First-principles data

## Ge3 S1 Te2 (010) (Cm, no. 8), film thickness 8.1 Å
HSE06@PBE results
electron affinity: 3.84 eV

## ordered Ge0.5Si0.5O2 (110) (C222_1, no. 20), film thickness 15.0 Å
DFT (LDA) results
electron affinity: 4.42 eV

## Zr3S4Se2 (C2/m), sheet, 2 layers
PBE0@PBE results
electron affinity: 4.58 eV

## rhombohedral bismuth triiodide, two-dimensional structure, number of layers: 2
DFT-HSE06 results
electron affinity: 3.82 eV

## Cs1 Rb1 Se1 (100) (P4/nmm, no. 129), film thickness 8.6 Å
DFT-PBEsol results
electron affinity: 1.78 eV

## CsNC (Amm2), (010) surface, 17.2 Å film
DFT-HSE06 results
electron affinity: 0.96 eV

## silver copper sulfide (AgCuS) (Cmcm, no. 63), (010) surface, film thickness 6.7 Å
DFT-r2SCAN results
electron affinity: 4.28 eV

## lead(II) iodide (PbI2), two-dimensional structure
DFT-HSE06 results
electron affinity: 3.40 eV

## 4H-SnS2 (P63mc), sheet, 2 layers
HSE06@PBE results
electron affinity: 5.04 eV
experimental value: SnS2 (P-3m1): electron affinity 4.16 eV (single crystal, 300 K, slight surface contamination, possible band bending, XPS and IPES)

## ilmenite-type magnesium metastannate (11-20) (R-3, no. 148), film thickness 7.9 Å
DFT-HSE06 results
electron affinity: 5.03 eV

## Ge2 O6 Ti1 (001) (C2, no. 5), film thickness 5.9 Å
optB88-vdW results
electron affinity: 5.29 eV

## ordered Cd0.5Zn0.5O (11-20) (P3m1, no. 156), film thickness 10.1 Å
DFT-PBEsol results
electron affinity: 5.13 eV

## Hf1 O4 W1 (100) (Pmn2_1, no. 31), film thickness 9.1 Å
DFT-r2SCAN results
electron affinity: 2.74 eV

## C, Si substituting for C in a sheet, 1 in 32
PBE+D4 results
remark: doubtful
electron affinity: 4.35 eV

## titanium orthosilicate (TiSiO4) (Cmmm, no. 65), (010) surface, film thickness 6.2 Å
DFT (LDA) results
electron affinity: 6.63 eV

## sphalerite-type cadmium telluride (110), film thickness 9.3 Å
vdW-DF-C09 results
electron affinity: 3.71 eV
experimental value: CdTe (F-43m): electron affinity 4.28 eV

## ordered In0.4Ga0.6As (11-20) (R3m, no. 160), film thickness 4.1 Å
optB88-vdW results
electron affinity: 3.65 eV

## Ba1 S1 Se1 (010) (Cc, no. 9), film thickness 9.8 Å
DFT-r2SCAN results
electron affinity: 3.00 eV

## cinnabar (mercury sulfide) (P3_221, no. 154), (10-10) surface, film thickness 11.9 Å
optB86b-vdW results
electron affinity: 4.49 eV

## karrooite (MgTi2O5) (Cmcm), (001) surface, 5.1 Å film
DFT-PBE results
electron affinity: 3.27 eV

## rock-salt CaS (Fm-3m), (001) surface, 11.3 Å film
DFT-PBE results
electron affinity: 2.38 eV

## cesium fluorosilicate (Cs2SiF6) (Fm-3m, no. 225), (110) surface, film thickness 9.4 Å
HSE06@PBE results
electron affinity: 1.15 eV

## Hf1 Se1 (11-20) (P-6m2, no. 187), film thickness 7.0 Å
DFT-r2SCAN results
electron affinity: 3.43 eV

## bismuth(III) selenide (Bi2Se3) (Pnma, no. 62), (100) surface, film thickness 5.8 Å
WC results
electron affinity: 4.51 eV

## lithium indium oxide (LiInO2) (R-3m, no. 166), (11-20) surface, film thickness 6.4 Å
DFT-r2SCAN results
electron affinity: 3.78 eV

## S1 Se1 Ti1 (R3m, no. 160), two-dimensional structure, number of layers: 3
DFT (LDA) results
remark: doubtful
electron affinity: 6.03 eV

## Mo1 Se1 Te1 (R3m, no. 160), two-dimensional structure, number of layers: 3
HSE06@PBE results
remark: doubtful: the step to a band edge, which was taken from another method's bands, may not hold here
electron affinity: 4.79 eV

## w-boron nitride (10-10), film thickness 4.4 Å
optB88-vdW results
electron affinity: 1.48 eV
experimental value: BN (cubic, F-43m): electron affinity -0.3 eV

## Bi1 Sc1 Se2 Te1 (R3m, no. 160), two-dimensional structure, 1L
optB88-vdW results
remark: doubtful
electron affinity: 5.13 eV

## tetragonal cesium hydrogen difluoride (100), film thickness 15.3 Å
DFT-r2SCAN results
electron affinity: 0.67 eV

## chalcopyrite zinc tin arsenide (110), film thickness 4.1 Å
PW91 results
electron affinity: 4.08 eV

## α-quartz silica (0001) (P3_221, no. 154), film thickness 12.7 Å
PBEsol+D3(BJ) results
electron affinity: 4.46 eV
experimental value: SiO2 (amorphous): electron affinity 0.9 eV (298 K)